Computed values

Task: estimate the DFT (PBE) result for the (10-11) surface of Cu3Ni2 (R-3m) (4.4 Å thick layer).
Answer: DOS within ~0.2 eV of EF 0.963 states/eV per atom, electron spin polarization in an energy window around EF -56.86 % and largest single-site spin moment (m_max) 0.561 Bohr magnetons

Q: What does r2SCAN+D3(BJ) give for an isolated sheet of ordered InTe0.5Se0.5 (Cm) (1-layer)?
A: The mean nearest-neighbor separation is 2.700 Å, the thickness excluding van der Waals radii is 5.715 Å, the lattice parameter a is 4.171 Å and the unit-cell edge length b is 7.188 Å.

Experiment gives CaO (Fm-3m) a mean surface energy of 1.31 J/m² (heat of solution).
Q: What does PBE+D4 give for the (110) surface of rock-salt CaO (Fm-3m) (13.3 Å film) (remark: doubtful: it includes the strain energy of another functional's geometry)?
A: The E_surf is 1.7 J m-2.

In the lab, CdO (Fm-3m) shows a mean surface energy of 0.5 J/m² (rough surface enthalpy from heat of dissolution of powder, heat of solution calorimetry).
Q: What does WC give for the (110) surface of CdO (Fm-3m) (5.0 Å film) (remark: doubtful: it includes the strain energy of another functional's geometry)?
A: The E_surf is 1.4 J m-2.

Task: estimate the optB88-vdW result for W2NbZr3N6 (Cm).
Answer: E_form -1.1 eV atom⁻¹

Q: What does MACE-MPA-0 (machine-learned potential) give for the (010) surface of nisbite (NiSb2) (15.9 Å thick layer)?
A: The E_surf is 0.6 J m-2.

Q: What does PW91 give for S_N in Zr4C3N (R-3m) (site fraction 1/4) (remark: doubtful: it includes the strain energy of another functional's geometry)?
A: The substitution energy E_sub is 1.4 eV.

When bulk In (I4/mmm) is measured, the band gap is 0 eV (a metal, no gap).
Q: What does r2SCAN+rVV10 give for the (0001) surface of In (P6_3/mmc) (19.4 Å thick layer)?
A: The theoretical electronic band gap is 0.0 eV.

Q: What does DFT (PBEsol) give for the (100) surface of MnFe6 (C2/m) (8.7 Å film)?
A: The E_surf is 3.1 J m-2.

Task: estimate the PET-MAD-S 1.6 (machine-learned potential) result for Ga2In2AsPSb2 (Cm).
Answer: bulk modulus B 52 GPa

Experimentally, SbAsO3 (P21/c) has a volume of 16.33 Å³/atom (diffraction).
Q: What does MACE-MPA-0+D3(BJ) (machine-learned potential) give for stibioclaudetite (SbAsO3) (P2_1/c)?
A: The cell volume per atom is 16 Å³/atom.

Q: What does WC give for the (010) surface of Ni4CaSrAs4 (C2/m) (8.2 Å thick layer)?
A: The DOS within ~0.2 eV of EF is 0.581 states/eV per atom.

Q: What does DFT (PBEsol) give for neutral V_Zr (next to 3 C) in Al2Zr4CN (P-3m1) (32-atom supercell)?
A: The average outward relaxation of the first-neighbor shell around the defect is 0.119 Å and the largest displacement of a host atom is 0.120 Å.

Q: What does SevenNet-0 (machine-learned potential) give for a neutral Cu-on-Al antisite in CoCuAl2 (P4/mmm) (32-atom cell, from the pure elements)?
A: The ΔEf is 0.7 eV.

Q: What does PBE0@PBE give for K2PtC2 (P-3m1)?
A: The theoretical widest band gap in the vicinity of the Fermi level is 2.544 eV and the theoretical highest occupied to lowest unoccupied eigenvalue gap is 2.544 eV.

Q: What does r2SCAN+D4 give for BiSbSeTe2 (Cm)?
A: The theoretical electronic band gap is 0.2 eV.